- HfSnO4 (Cmmm, orthorhombic), +1% biaxial (001) strain at constant perpendicular cell length: HSE06 theoretical band gap 3.94 eV
- Sc2AlN3 (P-3m1, trigonal): SevenNet-0 (machine-learned potential) mean atomic volume 10.5 Å³/atom
- V2O3 (R-3m, rhombohedral): PBE mean atomic volume 18.5 Å³/atom; vs expt.: V2O3 (R-3c): volume 9.86 Å³/atom (diffraction)
- MoSSe (P6_3mc, hexagonal): GW (G₀W₀@PBE) (remark: doubtful) theoretical lowest direct bandgap 2.095 eV
- InGaN2 (P3m1), +2.4% uniaxial strain along [0001]: AM05 mean atomic volume 13.6 Å³/atom
- Ti4Pt3NiGe4 (R3m, rhombohedral): PET-OMat-S (machine-learned potential) mean atomic volume 17.3 Å³/atom
- Nb5SiC6 (P31m, trigonal): revTPSS N(E) within ~0.4 eV of EF 0.370 states/eV per atom
- Heusler VFe2Al, ε_[001] = -1.5%, uniaxial: r2SCAN mean atomic volume 11.2 Å³/atom
- CsCl-type LiAg (Pm-3m, cubic): PBEsol N(E) within ~0.2 eV of EF 0.298 states/eV per atom
- ZrNb3Si4 (Pmm2): PBE N(E) within ~0.2 eV of EF 0.484 states/eV per atom
- RbNiGeO4 (Pna21): PBE+U mean atomic volume 16.9 Å³/atom
- CoF2 (P4_2/mnm, tetragonal), (001) plane strained biaxially by -1.6%: PBEsol total magnetic moment per atom 1.00 μB/atom
- Ba2BiTaO6 (P4/mmm, tetragonal): PBE mean atomic volume 16.3 Å³/atom
- SnGeSTe (R3m, rhombohedral), shear strain of +2.25% between the [1-100] and [0001] directions: r²SCAN+rVV10 average nearest-neighbor distance 2.763 angstrom, shortest Sn–X distance (X in the first shell) 2.718 angstrom, maximum first-shell bond length around tin 2.727 angstrom
- VN (P6_3/mmc, hexagonal), (0001) plane strained biaxially by -1%: RPBE N(E) within ~0.2 eV of EF 0.342 states/eV per atom, mean magnitude of the group velocity on the Fermi surface 2.762 10⁵ m/s
- PbSnS2 (Cm, monoclinic): rev-vdW-DF2 ρ 6.346 g cm⁻³, average nearest-neighbor distance 2.881 angstrom, cell parameter a 13.81 angstrom, b 4.161 angstrom, c-axis lattice parameter 7.215 angstrom, lattice parameter β (conventional cell) 100.0 deg; vs expt.: PbSnS2 (teallite, Pnma): density 6.36 g/cm³ (measured specific gravity)
- In3Na5O4 (Pmm2), +1% uniaxial strain along [010]: MACE-MPA-0 (machine-learned potential) mean atomic volume 18.3 Å³/atom
- Ba2PbNb3O9 (P4/mmm): SevenNet-0 (machine-learned potential) second-order elastic constant C44 47.79 GPa, VRH Poisson's ratio 0.325, isotropic aggregate VP 5.960 km/s, polycrystalline shear wave velocity 3.034 km/s, elastic-constant Debye temperature TD 418.2 K
- ZrSSe (C2/m, monoclinic), keeping the SnSSe lattice: HSEsol theoretical band gap 1.16 eV; vs expt.: unstrained ZrSSe (alloy, P-3m1): band gap 1.32 eV (optical absorption)
- BiTeCl (P6_3mc, hexagonal), ε_[0001] = +1.5%, uniaxial: r²SCAN+SOC hole effective mass (harmonic mean over directions) 0.479 m_0
- Ta2NbCN2 (Imm2), +2% biaxial strain in the (001) plane: PBE mean atomic volume 12.1 Å³/atom
- Ru2Cu (Fm-3m, cubic): PET-OMat-S (machine-learned potential) (remark: without LO-TO splitting) highest-frequency Γ mode without LO–TO splitting 291 1/cm
- Pt10In2CSe (Pmmm, orthorhombic): SevenNet-l3i5 (machine-learned potential) formation energy from the elements 0.01 eV/atom
- defect chalcopyrite CdGa2Se4 (I-4), +0.75% biaxial strain in the (110) plane: HSE06@PBE theoretical band gap 2.20 eV; vs expt.: unstrained CdGa2Se4 (I-4): band gap 2.43 eV
- Sc2O2Te (I4/mmm, tetragonal): HSE06 theoretical lowest direct bandgap 2.492 eV
- BaSrTi2O6 (P4/mmm, tetragonal), P4/mmm chemical order, 33% hetero-pairs: PET-OMat-S+D3(BJ) (machine-learned potential) mean atomic volume 12.4 Å³/atom
- ZnMgBr2I2 (Pmm2, orthorhombic): MACE-MPA-0+D3(BJ) (machine-learned potential) mean atomic volume 33.0 Å³/atom
- NbWGeSi3 (Cm, monoclinic): MACE-MPA-0 (machine-learned potential) (remark: without LO-TO splitting) highest-frequency Γ mode without LO–TO splitting 356 1/cm
- CdI2-type HfTe2: LDA (remark: without LO-TO splitting) highest-frequency Γ mode without LO–TO splitting 186 1/cm
- PbMgZr2O6 (P4/mmm, tetragonal): PBEsol theoretical band gap 1.68 eV
- Zr2MoN3 (P-3m1, trigonal): r2SCAN N(E) within ~0.2 eV of EF 0.497 states/eV per atom
- Hf5N5O2 (C2/m): WC (remark: doubtful: it includes the strain energy of another functional's geometry) formation energy from the elements -2.45 eV/atom